1. LaRbSe₂ in R3̄m: DFT (PBEsol) volumetric mass density 4.809 g/cm³, average nearest-neighbor distance ⟨dNN⟩ 3.115 angstrom, lattice constant a 4.410 angstrom, length of lattice vector c 23.51 angstrom, mean distance between the selenium site and the 3 closest atoms 3.003 angstrom [measured: a = 4.431, c = 23.71 Å (153 K, diffraction)]
2. face-centered tetragonal In, at 4 GPa: DFT (PBEsol) volumetric mass density 8.028 g/cm³, relative volume variation -7.120 % [measured: In (face-centred tetragonal, I4/mmm) at ambient pressure: density = 7.3 g/cm³ (293 K)]
3. antiperovskite InNi₃N: DFT (PBEsol) volumetric mass density 9.080 g/cm³, average nearest-neighbor distance ⟨dNN⟩ 2.068 angstrom, lattice constant a 3.820 angstrom, mean distance between the nickel site and the 2 closest atoms 1.910 angstrom [measured: a = 3.845 Å (powder diffraction)]
4. InNb in I4₁/amd: DFT (PBEsol) volumetric mass density 9.027 g/cm³, average nearest-neighbor distance ⟨dNN⟩ 2.918 angstrom, lattice constant a 4.126 angstrom, length of lattice vector c 8.977 angstrom, mean distance between the indium site and the 12 closest atoms 3.005 angstrom
5. AuCuPd₂ in P3m1: DFT (PBEsol) volumetric mass density 13.54 g/cm³, average nearest-neighbor distance ⟨dNN⟩ 2.653 angstrom, lattice constant a 2.757 angstrom, length of lattice vector c 8.819 angstrom, mean distance between the gold site and the 12 closest atoms 2.757 angstrom
6. ordered ZnS₀.₅Te₀.₅ in P4̄m2: DFT (PBEsol) volumetric mass density 5.165 g/cm³, average nearest-neighbor distance ⟨dNN⟩ 2.427 angstrom, lattice constant a 4.053 angstrom, length of lattice vector c 5.684 angstrom, mean distance between the zinc site and the 4 closest atoms 2.480 angstrom
7. CuZr in P4/nmm: DFT (PBEsol) volumetric mass density 7.631 g/cm³, average nearest-neighbor distance ⟨dNN⟩ 2.682 angstrom, lattice constant a 3.256 angstrom, length of lattice vector c 6.355 angstrom, mean distance between the copper site and the 14 closest atoms 2.921 angstrom [measured: CuZr (amorphous, metallic glass): density = 7.33 g/cm³]
8. TaHfC₂ in P4/nmm, 2 + 2 superlattice: DFT (PBEsol) volumetric mass density 13.81 g/cm³, average nearest-neighbor distance ⟨dNN⟩ 2.222 angstrom, lattice constant a 3.195 angstrom, length of lattice vector c 9.032 angstrom, mean bond length at the Ta site for 6-fold coordination 2.244 angstrom, mean bond length at the Hf site for 6-fold coordination 2.275 angstrom [measured: Ta0.5Hf0.5C (alloy, rock salt, Fm-3m): density = 13.6 g/cm³ (X-ray diffraction)]
9. CdTe, +1.5% uniaxial strain along [001]: DFT (PBEsol) volumetric mass density 5.784 g/cm³, average nearest-neighbor distance ⟨dNN⟩ 2.818 angstrom, minimum first-shell distance around Cd 2.818 angstrom, longest Cd bond length in the first coordination shell 2.818 angstrom, average transverse strain -0.595 % [measured: unstrained CdTe (F-43m): density = 6 g/cm³ (300 K)]
10. ZnSe, +1% biaxial strain in the (110) plane: DFT (PBEsol) volumetric mass density 5.306 g/cm³, average nearest-neighbor distance ⟨dNN⟩ 2.444 angstrom, minimum first-shell distance around Se 2.444 angstrom, longest Se bond length in the first coordination shell 2.453 angstrom, εzz (z normal to the (110) plane) -0.747 % [measured: unstrained ZnSe (F-43m): density = 5.27 g/cm³ (Irtran 4)]
11. NaO₃Br in R3m: DFT (r2SCAN) volumetric mass density 3.190 g/cm³, lattice constant a 5.667 angstrom, length of lattice vector c 8.471 angstrom, mean distance between the sodium site and the 9 closest atoms 2.848 angstrom [measured: NaO3Br (cubic, P213): density = 3.34 g/cm³]
12. ordered Mg₀.₅Cd₀.₅Se in R3m: DFT (PBEsol) volumetric mass density 4.502 g/cm³, average nearest-neighbor distance ⟨dNN⟩ 2.588 angstrom, lattice constant a 4.259 angstrom, length of lattice vector c 20.76 angstrom, mean distance between the selenium site and the 4 closest atoms 2.604 angstrom
13. Cu2RhPt in I4/mmm: DFT (PBEsol) volumetric mass density 13.65 g/cm³, average nearest-neighbor distance ⟨dNN⟩ 2.605 angstrom, lattice constant a 3.822 angstrom, length of lattice vector c 7.082 angstrom, mean distance between the copper site and the 12 closest atoms 2.637 angstrom
14. Cs2HfI6 in Fm-3m: DFT (r2SCAN) volumetric mass density 4.878 g/cm³, average nearest-neighbor distance ⟨dNN⟩ 3.143 angstrom, lattice constant a 11.80 angstrom, mean distance between the hafnium site and the 6 closest atoms 2.848 angstrom [measured: a = 11.609 Å (diffraction)]
15. SnAu₂Y in Fm3̄m: DFT (PBEsol) volumetric mass density 12.03 g/cm³, average nearest-neighbor distance ⟨dNN⟩ 2.999 angstrom, lattice constant a 6.926 angstrom, mean distance between the gold site and the 8 closest atoms 2.999 angstrom
16. AlN: DFT (PBEsol) volumetric mass density 3.253 g/cm³, average nearest-neighbor distance ⟨dNN⟩ 1.891 angstrom, mean bond length at the Al site for 4-fold coordination 1.894 angstrom [measured: density = 3.3 g/cm³ (ceramic, 99% purity)]
17. ZnSc in Fd3̄m: DFT (PBEsol) volumetric mass density 5.108 g/cm³, average nearest-neighbor distance ⟨dNN⟩ 2.856 angstrom, lattice constant a 6.596 angstrom, mean distance between the scandium site and the 8 closest atoms 2.856 angstrom
18. CoNiSi₂ in P4/mmm: DFT (PBEsol) volumetric mass density 6.775 g/cm³, average nearest-neighbor distance ⟨dNN⟩ 2.393 angstrom, lattice constant a 2.772 angstrom, length of lattice vector c 5.543 angstrom, mean distance between the nickel site and the 14 closest atoms 2.569 angstrom
19. MgS₂ in Pa3̄: DFT (PBEsol) volumetric mass density 2.635 g/cm³, average nearest-neighbor distance ⟨dNN⟩ 2.250 angstrom, lattice constant a 6.063 angstrom, mean distance between the sulfur site and the 4 closest atoms 2.453 angstrom
20. Nb₂CIn MAX phase: DFT (PBEsol) volumetric mass density 8.380 g/cm³, average nearest-neighbor distance ⟨dNN⟩ 2.384 angstrom, lattice constant a 3.162 angstrom, length of lattice vector c 14.31 angstrom, mean distance between the indium site and the 12 closest atoms 3.087 angstrom [measured: density = 8.3 g/cm³ (theoretical density from lattice parameters), a = 3.172, c = 14.37 Å (powder)]
21. NiSi₂ in Fm3̄m, -2.25% uniaxial strain along [001]: DFT (PBEsol) volumetric mass density 4.890 g/cm³, average nearest-neighbor distance ⟨dNN⟩ 2.332 angstrom, minimum first-shell distance around Si 2.332 angstrom, longest Si bond length in the first coordination shell 2.332 angstrom, average transverse strain 0.992 % [measured: unstrained NiSi2 (cubic, Fm-3m): density = 4.83 g/cm³ (298 K)]
22. Ca2NH in R-3m: DFT (PBEsol) volumetric mass density 2.539 g/cm³, average nearest-neighbor distance ⟨dNN⟩ 2.443 angstrom, lattice constant a 3.528 angstrom, length of lattice vector c 17.32 angstrom, mean distance between the calcium site and the 6 closest atoms 2.502 angstrom
23. L10 AuPd in P4/mmm: DFT (PBEsol) volumetric mass density 16.05 g/cm³, average nearest-neighbor distance ⟨dNN⟩ 2.805 angstrom, mean bond length at the Pd site for 12-fold coordination 2.810 angstrom, mean bond length at the Au site for 12-fold coordination 2.810 angstrom
24. SrCu2Se2 in I4/mmm: DFT (PBEsol) volumetric mass density 6.361 g/cm³, average nearest-neighbor distance ⟨dNN⟩ 2.630 angstrom, lattice constant a 3.879 angstrom, length of lattice vector c 12.93 angstrom, mean distance between the strontium site and the 8 closest atoms 3.218 angstrom